First-principles data

CsCuBr3 (C2221) by GGA-PBEsol → atomic volume 30 Å³ per atom [observed: volume 30.98 Å³/atom (diffraction)]